Calculated properties

We ran MACE-MPA-0 (machine-learned potential) on Hf₃NbC₂N₂ (space group Pmm2, #25) and found that its formation energy is -1.34 eV/atom.

When TiZn₂Si (space group P4/mmm, #123) is calculated with DFT-r2SCAN, the formation energy is -0.33 eV/atom.

When TiAl₂Si (space group Cmcm, #63) is calculated with rev-vdW-DF2, the volume is 15.5 Å³/atom.

When ordered PbSe₀.₂₅S₀.₅Te₀.₂₅ (space group Cmmm, #65) is calculated with DFT-r2SCAN, the highest zone-centre vibration of the computed cell is 192.5 cm⁻¹.

When Au₅SiP (space group P4/mmm, #123) is calculated with MACE-MPA-0 (machine-learned potential), the formation energy is 0.21 eV/atom.

We ran DFT (LDA) on Cd3Hg3Se5Te (space group P3m1) (-1% biaxial strain in the (10-10) plane) and found that its energy relative to the unstrained cell is 1.132 meV/atom and its mean in-plane stress, positive in tension is -0.664 GPa.

We ran DFT-r2SCAN on CsAg₂Br₃ (space group Immm, #71) (in the CsAg₂Cl₃ lattice) (remark: without LO-TO splitting) and found that its highest zone-center phonon is 189 cm-1.

We ran DFT-PBEsol on BaSr₂NiO₄ (space group C2/c, #15) and found that its longitudinal speed of sound in a polycrystal is 5.062 km/s, its transverse speed of sound in a polycrystal is 2.771 km/s and its elastic Debye temperature is 364.9 K.

When Al2SSe2 (space group Imm2) is calculated with DFT-PBEsol, the long-wavelength refractive index (mean over directions) is 2.408.

We ran PET-MAD-S 1.6 (machine-learned potential) on Ba6SrCa2Zn3 (space group Cmm2) (-1.5% biaxial strain in the (001) plane) and found that its lowest optical phonon at the zone centre (negative if imaginary) is 36.52 cm⁻¹.

We ran HSEsol+SOC on purple plague (gold dialuminide) (biaxial ε∥ = -0.5%, (111) plane) and found that its volume is 17.6 Å³/atom. In the lab, unstrained AuAl2 (Fm-3m) shows a volume of 18.00 Å³/atom (diffraction).

When LaTiPt₂Ga (space group I-4m2, #119) is calculated with vdW-DF-cx, the volume is 19.7 Å³/atom.

When ordered InP₀.₈Sb₀.₂ (space group Imm2, #44) is calculated with DFT-PBEsol, the lowest optical phonon at the zone centre (negative if imaginary) is 39.26 cm⁻¹.

When copper(II) metasilicate (space group Pmma, #51) is calculated with rVV10 (remark: not the ground state), the lowest optical phonon at the zone centre (negative if imaginary) is 48.24 cm⁻¹.

When YRuRhAs₂ (space group I-4m2, #119) is calculated with DFT-PBEsol, the lowest optical phonon at the zone centre (negative if imaginary) is 104.6 cm⁻¹.

We ran DFT-HSE06 on NbLiCu₄ (space group F-43m, #216) and found that its lowest optical phonon at the zone centre (negative if imaginary) is 73.56 cm⁻¹.

When RuSi₂ (space group P4/mmm, #123) is calculated with DFT (LDA) (remark: without LO-TO splitting), the highest zone-center phonon is 570 cm-1.

When ordered HfGeSe₀.₅S₀.₅ (space group P4mm, #99) is calculated with DFT-r2SCAN, the formation energy is -1.11 eV/atom.

We ran MACE-MPA-0 (machine-learned potential) on Zr₂InN (space group R3m, #160) and found that its volume is 17.5 Å³/atom.

When Ca₄PBiCl₂ (space group P2/m, #10) is calculated with DFT-r2SCAN, the calculated band gap is 0.91 eV.

When SnCdTe2 (space group P3m1) (on the lattice of SnZnTe2) is calculated with rVV10 (remark: without LO-TO splitting), the highest zone-center phonon is 175 cm-1.

When Lu₃CuAg₂O₆ (space group C2/m, #12) is calculated with DFT-PBEsol, the volume is 15.0 Å³/atom.

We ran r2SCANh on SrSc2Te4 (space group P2/m) and found that its calculated band gap is 1.07 eV.

When Nb₃Ru (space group Pm-3n, #223) is calculated with DFT-PBEsol, the resistivity at 300 K is 28.9 μΩ cm.

When Cs₂MoOF₅ (space group I4mm, #107) (biaxial ε∥ = -1.2%, (001) plane) is calculated with DFT-PBEsol, the largest spin moment on one atom is 0.505 μB, the energy relative to the unstrained cell is 0.436 meV/atom and the mean in-plane stress, positive in tension is -0.279 GPa.

We ran DFT-r2SCAN on MoPt₂Au₂ (space group P-3m1, #164) (+1% strain applied along the [1-100] axis) and found that its density of states within about 0.2 eV of the Fermi level is 0.804 states/eV per atom, its energy relative to the unstrained cell is 0.650 meV/atom and its uniaxial stress, positive in tension is 1.054 GPa.

We ran LC-ωPBE+SOC on La2YScO8 (space group Cm) and found that its energy of mixing from LaYO4 and LaScO4 in the Cm structure is 2.479 meV/atom.

When Cd₃Sb₂ (space group P-3m1, #164) is calculated with WC, the density of states within about 0.2 eV of the Fermi level is 0.350 states/eV per atom.

When NaZnIrH6 (space group F-43m) is calculated with DFT-r2SCAN, the calculated band gap is 3.69 eV.

We ran DFT-PBEsol on CdInGaSe2Te2 (space group C2) (+2.4% uniaxial strain along [001], other dimensions held) and found that its calculated band gap is 0.88 eV.

When Lu₃AgO₆ (space group P-1, #2) is calculated with DFT-r2SCAN, the lowest optical phonon at the zone centre (negative if imaginary) is 90.35 cm⁻¹.

When Fe2AlSi (space group P4/mmm) is calculated with DFT-PBEsol, the density of states within about 0.4 eV of the Fermi level is 0.835 states/eV per atom.